TaNb₃Si₃Ge [Pm] by vdW-DF-cx → cell volume per atom 16.3 Å³ per atom
NbC [P6₃/mmc] by DFT (PBE) → cell volume per atom 13.2 Å³ per atom; vs expt.: NbC (Fm-3m): volume 11.16 Å³/atom (diffraction)
GeSi₃ [P4̄m2], -1.5% biaxial strain in the (100) plane by DFT (r2SCAN) → cell volume per atom 20.3 Å³ per atom
Sn₃GeO₈ [C2/m], +3% biaxial strain in the (001) plane by DFT (PBEsol) → cell volume per atom 11.7 Å³ per atom
MgGePb₂N₄ [Ama2] by DFT (PBEsol) → cell volume per atom 15.3 Å³ per atom
SnSi₅ [P31m] by PET-OMat-S (machine-learned potential) → cell volume per atom 22.6 Å³ per atom
NbP [P-6m2] by DFT (LDA) → cell volume per atom 15.3 Å³ per atom
AlVAs2I2 [Cm], -4.5% uniaxial strain along [010] by PBE+D3(BJ) → cell volume per atom 24.9 Å³ per atom
Mn [Fm-3m], at 6 GPa by MEAM (force field) → cell volume per atom 12.0 Å³ per atom; vs expt.: Mn (I-43m) at ambient pressure: volume 12.20 Å³/atom (diffraction)
BaNi₂Ge₂ [I4/mmm] by MACE-MPA-0 (machine-learned potential) → cell volume per atom 20.8 Å³ per atom
Cs2HgO2 [I4/mmm] by DFT (PBEsol) → cell volume per atom 26.9 Å³ per atom; vs expt.: volume 27.46 Å³/atom (diffraction)
diamond-cubic Ge [Fd-3m] by DFT (PBEsol) → cell volume per atom 22.9 Å³ per atom; vs expt.: volume 22.64 Å³/atom (298 K, diffraction)
zinc-blende CdS, +3% uniaxial strain along [001] by DFT (r2SCAN) → cell volume per atom 25.6 Å³ per atom; vs expt.: unstrained CdS (F-43m): volume 24.81 Å³/atom (diffraction)
NaInI₂O₆ [Pc] by DFT (PBEsol) → cell volume per atom 21.5 Å³ per atom
LiNbO3-type ZnTiO₃ [R3c] by PET-OMAD-S (machine-learned potential) → cell volume per atom 10.2 Å³ per atom
CaCdO₂ [P4/mmm] by DFT (r2SCAN) → cell volume per atom 13.4 Å³ per atom
WMo₆C₇ [P6̄m2], at 6 GPa by rev-vdW-DF2 → cell volume per atom 10.2 Å³ per atom
wurtzite GaAs [P6₃mc] by DFT (PBE) → cell volume per atom 24.0 Å³ per atom; vs expt.: GaAs (F-43m): volume 22.59 Å³/atom (diffraction)
Cu₂GaAlO₄ [P3̄m1] by vdW-DF-cx → cell volume per atom 10.6 Å³ per atom
GaAlPSb [P3m1] by WC → cell volume per atom 24.6 Å³ per atom
In₄Ga₃ScN₈ [Pm] by DFT (PBE) → cell volume per atom 14.3 Å³ per atom
FeTeS [P2₁/c], -1% uniaxial strain along [010] by DFT (PBE) → cell volume per atom 17.2 Å³ per atom
Pb₄S₂SeTe [P3m1] by DFT (LDA) → cell volume per atom 34.1 Å³ per atom
Cd₃ZnS₄ [P3m1], +1.2% biaxial strain in the (0001) plane by DFT (PBE) → cell volume per atom 25.1 Å³ per atom
BaSrZr₂O₆ [P4/mmm] by DFT (PBEsol) → cell volume per atom 14.4 Å³ per atom
GeC₂O₆ [C222] by DFT (PBEsol) → cell volume per atom 10.5 Å³ per atom
HgCdSe2 [P3m1], at 3 GPa by PBEsol+D3(BJ) → cell volume per atom 26.5 Å³ per atom
MnSnO₃ [R3c], +1% biaxial strain in the (0001) plane by rigid-ion Morse (force field) → cell volume per atom 11.9 Å³ per atom; vs expt.: unstrained MnSnO3 (R-3): volume 12.02 Å³/atom (diffraction)
alpha-quartz-type CO₂ by DFT (PBE) → cell volume per atom 7.3 Å³ per atom; vs expt.: CO2 (Pa-3): volume 14.82 Å³/atom (150 K, diffraction)
chalcopyrite AgInSe2 [I-42d] by DFT (PBE) → cell volume per atom 29.0 Å³ per atom; vs expt.: volume 27.00 Å³/atom (diffraction)
InAlO₃ [R3] by SevenNet-0+D3(BJ) (machine-learned potential) → cell volume per atom 10.6 Å³ per atom
WMo₃SeTe₇ [P3m1], +1.5% biaxial strain in the (0001) plane by rVV10 → cell volume per atom 26.4 Å³ per atom